Computed values

NbHfSb (space group Pmmn) by r²SCAN => quadrupole coupling size (Nb) 34.4 MHz, highest NQR line (Nb) 5.56 MHz, field gradient Vzz (Sb) 4.29 ×10²¹ V/m², field gradient's asymmetry (Sb) 0.47, quadrupole coupling size (Sb) 56.3 MHz, highest NQR line (Sb) 16.2 MHz
NaGd2TaO6 (space group P21/c) by r²SCAN => quadrupole coupling size (Gd) 598 MHz, highest NQR line (Gd) 343 MHz, field gradient Vzz (Ta) -10.4 ×10²¹ V/m², field gradient's asymmetry (Ta) 0.78, quadrupole coupling size (Ta) 796 MHz, highest NQR line (Ta) 159 MHz
BaMn(CO3)2 (space group R-3) by r2SCAN+U => quadrupole coupling size (O) 7.62 MHz, highest NQR line (O) 2.02 MHz
MgKP (space group P4/nmm) by r²SCAN => quadrupole coupling size (Mg) 3.46 MHz, highest NQR line (Mg) 1.04 MHz, field gradient Vzz (P) 0.33 ×10²¹ V/m², field gradient's asymmetry (P) 0.00
Bi3La2Ca4O2 (space group I4/mmm) by r2SCAN+rVV10 => quadrupole coupling size (La) 57.7 MHz, highest NQR line (La) 12.4 MHz, field gradient Vzz (O) -1.53 ×10²¹ V/m², field gradient's asymmetry (O) 0.00, quadrupole coupling size (O) 0.950 MHz, highest NQR line (O) 0.285 MHz
Au5PdMg2 (space group Pbam) by r²SCAN => quadrupole coupling size (Pd) 69.4 MHz, highest NQR line (Pd) 20.8 MHz
Nb4NiAs (space group P4/mcc) by r²SCAN => quadrupole coupling size (Ni) 20.1 MHz, highest NQR line (Ni) 10.0 MHz, field gradient Vzz (As) 17.7 ×10²¹ V/m², field gradient's asymmetry (As) 0.00, quadrupole coupling size (As) 133 MHz, highest NQR line (As) 66.6 MHz
TaRuZnO6 (space group P42nm) by r²SCAN => quadrupole coupling size (Ru) 13.3 MHz, highest NQR line (Ru) 3.69 MHz, field gradient Vzz (Ta) 5.92 ×10²¹ V/m², field gradient's asymmetry (Ta) 0.68, quadrupole coupling size (Ta) 454 MHz, highest NQR line (Ta) 92.5 MHz
HgBiKF6 (space group P-31c) by r²SCAN => quadrupole coupling size (Bi) 145 MHz, highest NQR line (Bi) 24.2 MHz, field gradient Vzz (F) 6.26 ×10²¹ V/m², field gradient's asymmetry (F) 0.83
α-PbO2-type GeO2 (space group Pbcn) by r²SCAN => quadrupole coupling size (O) 8.10 MHz, highest NQR line (O) 2.36 MHz
NpRb2I2Br4 (space group I4/mmm) by r2SCAN+U => quadrupole coupling size (I) 203 MHz, highest NQR line (I) 61.0 MHz, field gradient Vzz (Br) 7.20 ×10²¹ V/m², field gradient's asymmetry (Br) 0.25, quadrupole coupling size (Br) 53.8 MHz, highest NQR line (Br) 27.2 MHz
ZnMnHf2 (space group P4/mmm) by r²SCAN => quadrupole coupling size (Mn) 20.5 MHz, highest NQR line (Mn) 6.16 MHz, field gradient Vzz (Zn) -0.05 ×10²¹ V/m², field gradient's asymmetry (Zn) 0.00, quadrupole coupling size (Zn) 0.146 MHz, highest NQR line (Zn) 0.044 MHz
SnNi2Ti2Sb (space group I-42d) by r²SCAN => quadrupole coupling size (Ni) 3.56 MHz, highest NQR line (Ni) 2.01 MHz, field gradient Vzz (Sn) -0.70 ×10²¹ V/m², field gradient's asymmetry (Sn) 0.00, field gradient Vzz (Sb) 0.97 ×10²¹ V/m², field gradient's asymmetry (Sb) 0.00
Pd3MnBa2Sb4 (space group P-4m2) by r2SCAN+rVV10 => quadrupole coupling size (Mn) 5.54 MHz, highest NQR line (Mn) 1.66 MHz
CaCo4(TeO3)4Cl2 (space group C2/c) by r2SCAN+U+rVV10 => quadrupole coupling size (Cl) 10.1 MHz, highest NQR line (Cl) 5.62 MHz
Zr2VAg (space group P4/mmm) by r²SCAN => quadrupole coupling size (V) 4.29 MHz, highest NQR line (V) 0.919 MHz, field gradient Vzz (Ag) -8.21 ×10²¹ V/m², field gradient's asymmetry (Ag) 0.00
C35H24Cu2N2O14 (space group P-1) by r2SCAN+rVV10 => quadrupole coupling size (Cu) 98.7 MHz, highest NQR line (Cu) 49.4 MHz
TaV2W2 (space group R-3m) by r²SCAN => quadrupole coupling size (V) 0.519 MHz, highest NQR line (V) 0.111 MHz, field gradient Vzz (W) -5.87 ×10²¹ V/m², field gradient's asymmetry (W) 0.00
GaMnV4 (space group P4/mmm) by r²SCAN => quadrupole coupling size (Ga) 19.4 MHz, highest NQR line (Ga) 9.72 MHz
RuLaCa2Ba (space group P4/mmm) by r²SCAN => quadrupole coupling size (Ca) 4.88 MHz, highest NQR line (Ca) 1.04 MHz, field gradient Vzz (La) 18.8 ×10²¹ V/m², field gradient's asymmetry (La) 0.00, quadrupole coupling size (La) 93.6 MHz, highest NQR line (La) 20.0 MHz
Sc2MnMgO6 (space group R-3) by r2SCAN+U => quadrupole coupling size (Mn) 8.44 MHz, highest NQR line (Mn) 2.53 MHz, field gradient Vzz (Sc) 6.23 ×10²¹ V/m², field gradient's asymmetry (Sc) 0.00, quadrupole coupling size (Sc) 33.1 MHz, highest NQR line (Sc) 7.10 MHz
alpha-lithium nitridovanadate by r²SCAN => quadrupole coupling size (N) 0.534 MHz, highest NQR line (N) 0.477 MHz
Cr-jarosite KCr3S2O14H6 by r2SCAN+U => quadrupole coupling size (Cr) 18.7 MHz, highest NQR line (Cr) 9.35 MHz, field gradient Vzz (H) 3.87 ×10²¹ V/m², field gradient's asymmetry (H) 0.08, quadrupole coupling size (H) 0.268 MHz, highest NQR line (H) 0.206 MHz; vs experiment: quadrupole coupling = 0.214 MHz (for H, for ²H, by magic-angle-spinning NMR, on a deuterated powder)
C3HClS3 (space group P21/c) by r2SCAN+rVV10 => quadrupole coupling size (Cl) 74.9 MHz, highest NQR line (Cl) 37.5 MHz